Simulation summary

MACE-MPA-0 (machine-learned potential) run on Y2ScAlO6 (P-6m2, no. 187), point defect Li_i⁰, 30-atom supercell, referenced to the pure elements finished: defect formation enthalpy ΔHf = 0.6 eV
GGA-PBEsol run on antifluorite Na2S (Fm-3m) finished: lattice constant a = 6.491 angstrom, ρ_calc = 1.896 g/cm³, avg. NN distance rNN = 2.811 angstrom, mean S–neighbor distance (8 nearest neighbors) = 2.811 angstrom; vs lab value: a = 6.539 Å (antifluorite), density = 1.856 g/cm³ (C1)
r²SCAN run on WGeSi (Cm, no. 8), point defect As_Si (next to 5 Ge and 5 W), site fraction 1/12 finished: electronic DOS in a window of about ±0.4 eV centered on the Fermi energy = 0.176 states/eV per atom
GGA-PBE run on Pt2CuAl (P4/mmm, no. 123), point defect Pb_Al, site fraction 1/8 finished: electronic DOS in a window of about ±0.4 eV centered on the Fermi energy = 0.208 states/eV per atom
HSE06@PBE run on Cd3Br4Cl2 (P-1, no. 2), ultrathin sheet, layer count 1 finished: E_vac − E_VBM = 8.2 eV
HSE03 run on Hf2N2ClBr (R3m), sheet, 3 layers finished: calculated band gap = 2.4 eV
r²SCAN run on chalcopyrite LiInTe2 (I-42d, no. 122), point defect Li_i⁰, supercell of 32 atoms finished: max. displacement of host atoms = 0.281 angstrom
LDA run on ordered MoS1.5Se0.5 (Pmn21, no. 31), point defect Sb_Mo (next to 3 S and 3 Se), 12.5% Sb substitution (remark: doubtful: the moment doesn't fit the electron count, so bands are partly filled on this k-mesh) finished: net magnetic moment of the simulation cell (spin only) = 0.879 μB, maximum site-projected spin moment = 0.163 μB
LDA run on fluorite-type CoSi2 (110) surface (Fm-3m, no. 225), 5.6 Å thick film (remark: doubtful: it includes the strain energy of another functional's geometry) finished: surface formation energy = 2.1 J/m2
HSE06 run on rock-salt CaSe (Fm-3m), (110) surface, 4.2 Å film finished: electron affinity = 2.2 eV; vs lab value: CaSe (Fm-3m): electron affinity = 2.32 eV (temperature dependence of conductivity and thermionic emission)
PET-OMat-S (machine-learned potential) run on Pd2Au3CuSbSi3 (Pm, no. 6) (remark: doubtful: the cell and its end members may not have kept one structure) finished: excess enthalpy over a mechanical mixture of P2/m Pd2Au3Cu2Si3 and P2/m Pd2Au3Sb2Si3 = 12.48 meV atom⁻¹
GGA-PBEsol run on α-LiAlO2, point defect F_i⁰, biaxial ε∥ = -0.75% in (0001) ({111} in cubic indices), 28 atoms/cell finished: max. displacement of host atoms = 0.446 angstrom
PBE+D3(BJ) run on AlGaCO (Pm, no. 6) finished: ρ_calc = 4.312 g/cm³, avg. NN distance rNN = 1.922 angstrom, lattice constant a = 5.526 angstrom, b-axis length = 3.260 angstrom, c = 5.689 angstrom, lattice parameter β (conventional cell) = 110.4 degrees
PBEsol+D3(BJ) run on CsI3 (Pnma) finished: calculated band gap = 1.8 eV; vs lab value: band gap = 1.79 eV (single crystal)
LDA run on InP (110) surface, 4.2 Å thick film finished: E_vac − E_VBM = 5.5 eV; vs lab value: ionisation energy = 5.69 eV ((110) face, photothreshold)
GGA-PBEsol run on Heusler FeCo2Ge (Fm-3m, no. 225) finished: maximum site-projected spin moment = 2.757 μB